Calculated properties

When In2GaSb2As (#156) is calculated with SevenNet-0 (machine-learned potential), the bulk modulus is 39 GPa. When Hg4SeTe3 (P-4m2) is calculated with MACE-MPA-0 (machine-learned potential), the bulk modulus is 37 GPa. When Zn6S2Se3Te (P3m1) is calculated with PET-OMAD-S+D3(BJ) (machine-learned potential), the bulk modulus is 68 GPa. We ran r²SCAN on Hg3S2Se (#156) and found that its bulk modulus is 55 GPa. When rock-salt HfN (Fm-3m) is calculated with PBE, the bulk modulus is 270 GPa. When HfN (Fm-3m) is measured, the bulk modulus is 306 GPa (rock salt). We ran PET-OMAD-S (machine-learned potential) on Li2Ge5 (P4/mbm) and found that its bulk modulus is 59 GPa. We ran PBEsol on rock-salt YN (Fm-3m) and found that its bulk modulus is 171 GPa. We ran PET-MAD-S 1.6 (machine-learned potential) on the cadmium zinc telluride CdZnTe2 (#122) and found that its bulk modulus is 42 GPa. When the gallium aluminum nitride GaAl3N4 (#215) is calculated with PBEsol+D3(BJ), the bulk modulus is 208 GPa. When MgHg3S2Se2 (#38) is calculated with SevenNet-0 (machine-learned potential), the bulk modulus is 45 GPa. When hcp Ni (P63/mmc) is calculated with MEAM (force field), the bulk modulus is 186 GPa. In the lab, Ni (Fm-3m) shows a bulk modulus of 177.3 GPa (soft). When the magnesium tin oxide Mg3SnO (#221) is calculated with r2SCAN+rVV10, the bulk modulus is 80 GPa. We ran rVV10 on the tungsten telluride WTe2 (#205) and found that its bulk modulus is 95 GPa. When HfMo2CN2 (#164) is calculated with MACE-MPA-0 (machine-learned potential), the bulk modulus is 274 GPa. When the calcium strontium tin oxide CaSrSn2O6 (#123) is calculated with PBEsol, the bulk modulus is 159 GPa. We ran MACE-MPA-0 (machine-learned potential) on the Ni-Zn-Pb compound Ni3Zn3Pb2 (#25) and found that its bulk modulus is 57 GPa. We ran LDA on MgGeN2 (P3m1) and found that its bulk modulus is 144 GPa. When zincblende SnGe is calculated with LDA, the bulk modulus is 56 GPa. When Zn2TiSiO6 (P4/mmm) is calculated with SevenNet-l3i5 (machine-learned potential), the bulk modulus is 210 GPa. When Mg2Cd2SiGeO8 (#44) is calculated with MACE-MPA-0 (machine-learned potential), the bulk modulus is 157 GPa. We ran PBEsol on WC-type NbN (P-6m2) and found that its bulk modulus is 341 GPa. In the lab, NbN (hexagonal epsilon-NbN, P63/mmc) shows a bulk modulus of 373.3 GPa (ceramic, 300 K, ultrasonic interferometry). When Sc2Ga2SiO8 (#12) is calculated with MACE-MPA-0 (machine-learned potential), the bulk modulus is 148 GPa. We ran MACE-MPA-0 (machine-learned potential) on Mo2Cr2CN3 (#187) (ordering with P-6m2 symmetry, 20% of pairs unlike) and found that its bulk modulus is 388 GPa. We ran MACE-MPA-0 (machine-learned potential) on the Co-Mn compound CoMn (#221) and found that its bulk modulus is 180 GPa.